compound	symmetry	case	functional	remark	result	experiment
Fe2Co3PdNi2	Pmmm	-	DFT (PBEsol)	-	volume 11.2 Å³/atom	-
monoclinic BiCdClO2	P21/m, no. 11	nanosheet, layer number N = 1	PBE+D3(BJ)	-	calculated band gap 3.18 eV	-
Zn2Sn2AsP3	C2	-	MACE-MPA-0+D3(BJ) (machine-learned potential)	-	formation energy -0.16 eV/atom	-
GeSi5	I-4m2	Al substituting for Si (site 2 of 3), 1 in 25	DFT (PBEsol)	-	calculated widest gap near the Fermi level 0.398 eV; calculated gap between filled and empty levels 0.000 eV	-
hexagonal N2TaW	P-6m2, no. 187	(11-20) surface plane, 8.7 Å thick film	DFT-LDA	-	density of states within about 0.2 eV of the Fermi level 0.362 states/eV per atom	-
tetragonal As2Ru2Sr	I4/mmm, no. 139	(100) surface plane, 6.3 Å thick film	DFT (PBEsol)	-	density of states within about 0.2 eV of the Fermi level 0.643 states/eV per atom	-
KTlTiF6	P3m1	-	DFT-LDA	doubtful: it includes the strain energy of another functional's geometry	formation energy -3.17 eV/atom	-
hcp Zn	P63/mmc, no. 194	(0001) surface plane, 16.8 Å thick film	DFT (PBE)	doubtful: it includes the strain energy of another functional's geometry	surface energy 0.35 J/m2	surface energy = 0.4 J/m² (single crystal, (0001) face, 298 K, approximate value, cleavage)
Pd2Rh	-	slab cut parallel to the (0001) plane, slab thickness ca. 14 Å, Miller indices {111} in the underlying cubic lattice, Cu substitution at the outermost Pd positions	DFT (PBE)	-	density of states within about 0.2 eV of the Fermi level 1.536 states/eV per atom; spin polarisation near the Fermi level -13.43 %; largest spin moment on one atom 0.471 μB	-
SnGeSi6O16	Fmmm	-	SevenNet-l3i5 (machine-learned potential)	-	volume 8.8 Å³/atom	-
face-centered cubic Co	-	tin at a substitutional site (Sn_{Co}), 1 of 27 replaced	WC	doubtful	net spin moment of the cell 41.18 μB	-
GaAlN2	P3m1	-	GLLB-SC	-	calculated band gap 4.57 eV	-
hexagonal NiS	-	(11-20) surface plane, 8.5 Å thick film	r2SCAN meta-GGA	-	mean distance to the nearest neighbour 2.241 Å; distance between the film's outermost nuclei 6.926 Å; shortest distance between two atoms 2.185 Å	-
hexagonal CaMgSi	P-6m2, no. 187	(11-20) surface plane, 9.1 Å thick film	DFT (PBEsol)	-	surface energy 0.95 J/m2	-
orthorhombic NiSi2Ti	Pmn21, no. 31	(100) surface plane, 9.5 Å thick film	DFT (PBEsol)	-	mean distance to the nearest neighbour 2.382 Å; distance between the film's outermost nuclei 7.850 Å; shortest distance between two atoms 2.289 Å	-
trigonal AlBiV	P3112, no. 151	(0001) surface plane, 7.2 Å thick film	vdW-DF-cx	-	density of states within about 0.2 eV of the Fermi level 0.839 states/eV per atom; spin polarisation near the Fermi level 61.73 %; largest spin moment on one atom 2.557 μB	-
S6Sn2Zr	-	phosphorus atom occupying a sulfur lattice site (P_{S}) (next to 1 Sn and 2 Zr) in a sheet, doped with 8.33% phosphorus	DFT (PBEsol)	doubtful	net spin moment of the cell 0.333 μB; largest spin moment on one atom 0.055 μB	-
orthorhombic ordered TiGe0.5Si1.5	C222, no. 21	gallium atom occupying a silicon lattice site (Ga_{Si}) (site 1 of 3), doped with 16.7% gallium	r2SCAN meta-GGA	-	lattice constant a 4.874 Å; lattice constant b 8.657 Å; lattice constant c 8.380 Å; mean distance from the doped site to its 10 nearest neighbours 2.713 Å; change in volume per atom 1.970 %	-
trigonal CdHg5Mg3S12Zn3	P31m, no. 157	neutral mercury vacancy (V_{Hg}) (site 2 of 3), 24 atoms per supercell	DFT (PBEsol)	doubtful: the moment doesn't fit the electron count, so bands are partly filled on this k-mesh	net spin moment of the cell 1.385 μB; largest spin moment on one atom 0.179 μB	-
rhombohedral AgIn2Li2	R3m, no. 160	-	PET-MAD-S 1.6 (machine-learned potential)	-	elastic Debye temperature 207.9 K	-
orthorhombic C3Ge	Imm2, no. 44	(100) surface plane, 4.2 Å thick film	PET-OMat-S (machine-learned potential)	-	surface energy 0.99 J/m2	-
zinc-blende Si0.5Ge0.5	-	-	GFN1-xTB (tight binding)	-	highest zone-centre vibration of the computed cell 332.6 cm⁻¹; energy of mixing from Si and Ge in the Fd-3m structure -50.89 meV/atom	-
monoclinic ordered Mg0.25Cd0.5Hg0.25Se	Cm, no. 8	-	WC	doubtful: it includes the strain energy of another functional's geometry	formation energy -0.64 eV/atom	-
chalcopyrite InLiTe2	-	(110) surface plane, 11.5 Å thick film	HSE06@PBE	-	electron affinity 3.73 eV	-
trigonal Si5Sn	P3m1, no. 156	(11-20) surface plane, hydrogen-terminated film, 8.0 Å thick	DFT (PBEsol)	-	calculated smallest direct gap 1.109 eV	-
rutile O2V	P42/mnm, no. 136	(100) surface plane, 6.8 Å thick film	DFT (PBEsol)	-	mean distance to the nearest neighbour 1.822 Å; distance between the film's outermost nuclei 6.463 Å; shortest distance between two atoms 1.769 Å	-
orthorhombic Si4Ti3V	Pmmm, no. 47	zirconium atom occupying a titanium lattice site (Zr_{Ti}) (site 3 of 3), 1 of 12 replaced	DFT (PBEsol)	-	lattice constant a 3.538 Å; lattice constant b 4.200 Å; lattice constant c 7.517 Å; mean distance from the doped site to its 12 nearest neighbours 2.802 Å; change in volume per atom 1.545 %	-
ZnSnO3	C2/m	(100) surface, 12.6 Å film	DFT (PBE)	-	calculated band gap 0.62 eV	ZnSnO3 (phase not stated): band gap = 3.5 eV (1e+20 carriers per cm³)
3R-MoS2	R3m	sheet, 1 layer	HSE06 hybrid DFT	doubtful: the step to a band edge, which was taken from another method's bands, may not hold here	ionization potential 6.36 eV	MoS2 (2H monolayer, P63/mmc): ionisation energy = 6.02 eV (monolayer, UPS)
monoclinic Al6As2PSb3	Cm, no. 8	(010) surface plane, 6.2 Å thick film	MACE-MPA-0 (machine-learned potential)	-	surface energy 0.50 J/m2	-
trigonal C2SiTa	P3m1, no. 156	phosphorus atom occupying a carbon lattice site (P_{C}) (next to 3 Si and 1 Ta), 1 of 18 replaced	DFT (PBE)	-	density of states within about 0.4 eV of the Fermi level 0.353 states/eV per atom	-
α-AlLiO2	R-3m, no. 166	neutral oxygen vacancy (V_{O}), relative to the pure elements, supercell of 28 atoms	PBE+D3	doubtful: it includes the strain energy of another functional's geometry	formation energy 6.83 eV	-